* VC2 (#191), using the VB2 cell parameters: DFT (LDA) density of states within about 0.2 eV of the Fermi energy 0.698 states/eV per atom, largest local magnetic moment (spin contribution) 0.000 μB
* trigonal Te (#152), (0001) biaxial strain, ε = +1.5%: PBEsol+D3 (remark: without LO-TO splitting) highest Γ-point phonon frequency 131 1/cm [measured: unstrained Te (P3221): highest zone-centre phonon = 141 cm⁻¹ (Raman at room temperature)]
* CrAuO2 (#12): MACE-MPA-0 (machine-learned potential) (remark: doubtful) volume 12.8 Å3/atom
* MgZnO2 (Pmc21), +2% uniaxial strain along [100], other dimensions held: rigid-ion Morse (force field) E_strained − E_unstrained 2.736 meV atom⁻¹, uniaxial stress (+ tensile, − compressive) 3.660 GPa
* TiFeTe4 (P2/m), -3% biaxial strain in the (100) plane, other dimensions held: rVV10 net magnetic moment μ 0.00 μB per atom
* cubic RbGeBr3: PET-OMat-S (machine-learned potential) volume 34.7 Å3/atom [measured: RbGeBr3 (Pna21): volume = 34.80 Å³/atom (diffraction)]
* AlCoRuNb (#99): DFT-PBE lowest optical phonon frequency at Γ (imaginary shown as negative) 154.2 1/cm
* B2 RuV (Pm-3m): CHGNet 0.3.0 (machine-learned potential) volume 13.7 Å3/atom [measured: volume = 13.50 Å³/atom (diffraction)]